DFT results

With PBE+D3(BJ), we obtain for Ga1 In3 S2 Se2 [P3m1] (-4.5% (0001) biaxial strain) a volume of 24.9 Å³/atom.
With DFT (LDA), we obtain for As3 B1 Ga2 [Imm2] (-3% (010) biaxial strain) a volume of 18.0 Å³/atom.
With rigid-ion Morse (force field), we obtain for Mg2ZrO4 [Imma] a volume of 12.0 Å³/atom.
With DFT-PBEsol, we obtain for KSn2Cl5 [I4/mcm] (at 4 GPa) a volume of 22.8 Å³/atom.
Experiment gives BaSe (Fm-3m) a volume of 35.94 Å³/atom (diffraction). Calculations on rock-salt BaSe [Fm-3m] with DFT-PBE yield a volume of 37.2 Å³/atom.
Calculations on Ge9 Si1 [R3m] (-0.5% (0001) biaxial strain) with DFT-PBEsol yield a volume of 22.3 Å³/atom.
With WC, we obtain for Nb3 P4 Ta1 [C2] (+2.25% [100] uniaxial strain) a volume of 15.9 Å³/atom.
With DFT-PBEsol, we obtain for Fe3 In1 O6 [R3] (-1% (0001) biaxial strain) a volume of 10.4 Å³/atom.
With SevenNet-0 (machine-learned potential), we obtain for Ag3 Li1 [I4/mmm] (+1.5% (001) biaxial strain) a volume of 17.5 Å³/atom.
With DFT-PBE, we obtain for NbP (niobium phosphide) [I41md] (+0.8% (001) biaxial strain) a volume of 16.3 Å³/atom.
With DFT-PBEsol, we obtain for Bi2 Mg1 Ni2 Ti1 [R3m] (+2% (0001) biaxial strain) a volume of 19.2 Å³/atom.
With DFT (LDA), we obtain for CuPt-ordered InGaSb2 [R3m] a volume of 30.7 Å³/atom.
With PET-OMat-S (machine-learned potential), we obtain for O2 Pb1 S1 Sn1 [P4/mmm] (under 3 GPa) a volume of 17.1 Å³/atom.
Calculations on Co3 Li2 Mn1 O8 [R3m] with PET-OMat-S (machine-learned potential) yield a volume of 9.8 Å³/atom.
With DFT-r2SCAN, we obtain for GaAlNAs [Pmm2] a volume of 16.0 Å³/atom.
With GFN1-xTB (tight binding), we obtain for As1 In3 P2 [C222] a volume of 27.0 Å³/atom.
Experimentally, unstrained PbSe (Fm-3m) has a volume of 28.71 Å³/atom (diffraction). With MACE-MPA-0 (machine-learned potential), we obtain for B1 lead(II) selenide (+1% (111) biaxial strain) a volume of 30.5 Å³/atom.
In the lab, NaH2AlCO5 (Imma) shows a volume of 9.84 Å³/atom (diffraction). With DFT-PBEsol, we obtain for NaH2AlCO5 [Imma] a volume of 9.7 Å³/atom.
Calculations on Al1 In2 P2 Sb1 [Imm2] (-0.75% (100) biaxial strain) with PET-OMAD-S (machine-learned potential) yield a volume of 26.2 Å³/atom.
With DFT-PBEsol, we obtain for ThCu2Sn2 [P4/nmm] a volume of 20.2 Å³/atom.
Calculations on Rh1 Ru1 Zn2 [Fm-3m] with DFT-PBEsol yield a volume of 13.2 Å³/atom.
Calculations on Mn1 Pt1 Te2 [P-3m1] (-1.5% [11-20] uniaxial strain) with DFT-PBE yield a volume of 22.3 Å³/atom.
Calculations on GeSi2N4 [Pm] (-0.8% uniaxial strain along [001]) with DFT-PBEsol yield a volume of 11.0 Å³/atom.
Calculations on Ge1 Pt8 Si7 [Cm] with SevenNet-0 (machine-learned potential) yield a volume of 15.7 Å³/atom.
Experiment gives CuI (P63mc) a volume of 28.51 Å³/atom (diffraction). Calculations on beta-copper iodide [P63mc] with PBE+D2 yield a volume of 26.3 Å³/atom.
Calculations on Sn2GeSi [P-4m2] (-0.5% uniaxial strain along [110]) with GFN1-xTB (tight binding) yield a volume of 27.9 Å³/atom.
With PET-MAD-S 1.6 (machine-learned potential), we obtain for Al2 Ga1 N4 Sc1 [P-42m] (+1.6% (001) biaxial strain) a volume of 11.8 Å³/atom.
Measurements on GeO2 (P3221) find a volume of 13.53 Å³/atom (diffraction). Calculations on alpha-quartz germania with DFT-PBEsol yield a volume of 13.6 Å³/atom.
Calculations on K2LaV2O7 [P21/m] with PBE+U yield a volume of 13.5 Å³/atom.
Calculations on O6 Si2 Sn1 Zn1 [C2/c] (+1.5% (100) biaxial strain) with DFT-r2SCAN yield a volume of 13.6 Å³/atom.
With DFT-PBE, we obtain for Nb1 Sc1 Si2 [Pmc21] (-0.5% (001) biaxial strain) a volume of 16.3 Å³/atom.
Experimentally, unstrained ZnMn2O4 (I41/amd) has a volume of 10.80 Å³/atom (diffraction). Calculations on ZnMn2O4 (zinc manganite) [Imma] (-0.5% (001) biaxial strain) with DFT-PBE yield a volume of 10.9 Å³/atom.